tetragonal cuprous mercuric iodide, uniaxially strained by -3% along [001]
functional: DFT-r2SCAN
computed lowest direct bandgap: 0.906 eV
experiment: Cu2HgI4 (I-42m): band gap 1.96 eV (film, optical measurement)

BaMgPH (P3m1)
functional: DFT-PBEsol
computed lowest direct bandgap: 2.078 eV